DFT results

compound  symmetry  case  theory  remark  result  observed
V3Ir  Pm-3n  in the unit cell of Ti3Ir  r²SCAN  -  mean density of states in a window of roughly ±0.2 eV centred on E_F 0.630 states/eV per atom  -
ZrV2C3  I4/mmm  -  r²SCAN  -  cell volume per atom 10.4 Å³/atom  -
Si2N2O  Cmc21  at 4 GPa  PBEsol  doubtful  hole effective mass (harmonic mean over directions) 3.154 m_e  -
moissanite-6H (silicon carbide)  -  P63mc (form 1) before relaxation  LDA  -  calculated band gap 2.03 eV  band gap = 3.02 eV (6H, indirect)
RbLuS2  R-3m  -  HSE06  -  calculated band gap 3.21 eV  RbLuS2 (R-3m): band gap = 4.0 eV (doped, band edge in photoluminescence excitation)
ScYAl2N4  P4mm  -  PBEsol  without LO-TO splitting  highest Γ-point phonon frequency 803 cm⁻¹  -
LiPt3  Pm-3m  in the unit cell of LiAu3  PBEsol  -  mean density of states in a window of roughly ±0.2 eV centred on E_F 0.731 states/eV per atom; average Fermi velocity 4.350 10⁵ m/s  -
hcp zinc  P6_3/mmc  pressure: 12 GPa  PBEsol  -  volume strain ε_V -10.61 %  -